formula & space group & system & theory & theoretical energy gap [eV] & observed \\
\hline
MoSeTe & - & free-standing 2D crystal, biaxial strain ε∥ = +1.5% & LAK & 1.1 & - \\
WSSe & - & free-standing 2D crystal, biaxial strain ε∥ = -0.5% & HSE06@PBE & 2.3 & - \\
defect chalcopyrite CdIn2Te4 & - & ε_[001] = +0.8%, uniaxial & HSE06 hybrid DFT & 1.5 & unstrained CdIn2Te4 (I-4): band gap 1.26 eV \\
HfZr3Se8 & C2/m & - & DFT (PBE) & 0.2 & - \\
Ag3Cu3N2 & P-4m2, no. 115 & ε_[110] = +0.75%, uniaxial & DFT (PBE) & 0.5 & - \\
CaCdF4 & Cmmm & on the lattice of CaZnF4 & DFT (PBE) & 4.8 & - \\
Fe3Ag3Se4 & Cm, no. 8 & - & DFT (PBEsol) & 0.0 & - \\
wurtzite ZnSe & P63mc & - & HSE06@PBE & 2.2 & band gap 2.8 eV (wurtzite, 300 K, direct) \\